Crystal & Space group & Case & experimental value & Functional & Remark & Result \\
\hline
cubic Nb3Ir & #223 & - & - & PBE & - & mean density of states in a window of roughly ±0.4 eV centred on EF 0.757 states/eV per atom \\
L12 NiPt3 & - & neutral oxygen interstitial, supercell of 32 atoms & - & PBEsol & - & largest displacement magnitude among host-lattice atoms 0.327 Å \\
hexagonal MoN & #194 & at a (0001) biaxial strain of -0.8% & - & LDA & - & mean density of states in a window of roughly ±0.4 eV centred on EF 0.407 states/eV per atom \\
Si5C & - & (11-20) slab, film thickness ~7 Å, {110}-oriented with respect to the parent cubic axes & - & PBE & - & unit-cell parameter a 6.267 Å; lattice constant b 9.025 Å; average distance from each atom to its closest neighbor 2.109 Å; geometric thickness (center to center of the outermost atoms) 6.470 Å \\
skippenite (Bi2Se2Te) & R-3m & sheet, 2 layers & bulk Bi2Se2Te (alloy, R-3m): band gap 0.25 eV (ARPES at 10-80 K) & HSE06@PBE & - & calculated smallest direct gap 1.299 eV \\
orthorhombic VCrAs2 & #26 & (010)-oriented surface, 12.3 Å thick film & - & r2SCAN & - & mean density of states in a window of roughly ±0.2 eV centred on EF 0.646 states/eV per atom \\
CoSi2 & - & (110) slab, ≈8 Å thick, Si → Cu substitution at the outermost Si sites & - & LDA & doubtful & workfunction 4.98 eV \\
rhombohedral ordered PbS0.5Se0.5 & #166 & neutral native lead interstitial, supercell of 28 atoms & undoped PbS0.5Se0.5 (alloy, Fm-3m): band gap 0.33 eV (300 K) & LDA & - & calculated largest energy gap near the Fermi level 0.273 eV; calculated energy gap between occupied and unoccupied states 0.273 eV \\
tetragonal ordered ZnS0.5Se0.5 & #115 & neutral native zinc interstitial, 32-atom simulation cell, with respect to the elemental phases & - & LDA & doubtful: it includes the strain energy of another functional's geometry & E_f 2.62 eV \\
In3GaSe3S & P3m1 & Sb substituting for Se (site 2 of 3), under -1.5% of biaxial strain in the (0001) plane (on the ordered crystal's own axes), 16.7% Sb & - & PBE+D3(BJ) & - & unit-cell parameter a 3.867 Å; unit cell dimension c 16.77 Å; average bond length at the dopant site (3 nearest neighbors) 2.754 Å; relative change in volume per atom 1.033 % \\
tetragonal HfSiSe & #129 & (100)-oriented surface, 3.6 Å thick film & - & HSEsol & doubtful & workfunction 4.66 eV \\
rock salt SnSe & #225 & (001)-oriented surface, 9.0 Å thick film & SnSe (orthorhombic (GeS-type, Pnma)): electron affinity 4.03 eV ((100) face, photoemission plus optical absorption) & SCAN & - & CBM depth below vacuum 3.80 eV \\
B2 RuAl & #221 & (110)-oriented surface, 10.5 Å thick film & - & WC & - & mean density of states in a window of roughly ±0.2 eV centred on EF 0.967 states/eV per atom \\
orthorhombic ordered Ta0.5Nb0.5 & #65 & - & - & MACE-MPA-0 (machine-learned potential) & - & heat of formation -0.01 eV atom⁻¹ \\
α-WSi2 & - & (110)-oriented surface, 4.6 Å thick film & - & MACE-MPA-0 (machine-learned potential) & - & specific surface energy 1.90 J m⁻² \\
cubic GaSb & - & - & formation enthalpy -44 kJ/mol (zincblende, 298 K) & LAK & doubtful: it includes the strain energy of another functional's geometry & heat of formation -0.27 eV atom⁻¹ \\